According to TM, YRu<sub>4</sub>Si<sub>6</sub> (space group No. 121) (under uniaxial strain of -4.5% in the [110] direction, other dimensions fixed) has a computed band gap of 0.00 eV.
According to BEEF-vdW, InGaS3 (space group R3m) has a hole mass (harmonic mean over directions) of 0.778 m_e.
According to evGW0@r2SCAN, ordered ZnSnAs<sub>1.5</sub>P<sub>0.5</sub> (space group No. 5) has a computed band gap of 0.97 eV.
At the MACE-MPA-0 (machine-learned potential) level, Ba<sub>2</sub>OsCoO<sub>6</sub> (space group No. 225) (remark: not the ground state) shows a longitudinal speed of sound in a polycrystal of 4.699 km/s, a transverse speed of sound in a polycrystal of 2.437 km/s and an elastic Debye temperature of 338.1 K.
At the HSE12s level, Ag<sub>3</sub>AsS<sub>3</sub>Te (space group No. 160) shows a computed smallest direct gap of 1.821 eV.
According to DFT-HSE06, Ba<sub>4</sub>Au<sub>2</sub>BiP (space group No. 47) ([001], [010] shear strain component = +3.38%) has a computed band gap of 0.39 eV.
At the DFT-r2SCAN level, Pb<sub>3</sub>Mg<sub>2</sub>S<sub>5</sub> (space group No. 139) shows an energy of formation of -0.99 eV/atom.
At the DFT-r2SCAN level, Y<sub>2</sub>ZnHfO<sub>6</sub> (space group No. 12) shows an energy of formation of -3.38 eV/atom.
According to PET-OMat-S (machine-learned potential), PdCuSn<sub>6</sub> (space group No. 2) has a bulk modulus of 55 GPa.
At the DFT (LDA) level, HfSSe (space group No. 6) (remark: doubtful: it includes the strain energy of another functional's geometry) shows an energy of formation of -1.50 eV/atom.
According to DFT (LDA), Ti<sub>3</sub>ZnIn<sub>2</sub> (space group No. 123) has a density of states within about 0.2 eV of the Fermi level of 0.969 states/eV per atom.
When Cu3Sn (Cmcm) is measured, the band gap is 0 eV (metallic, no gap). According to WC, Cu<sub>3</sub>Sn (space group No. 194) has a computed band gap of 0.00 eV.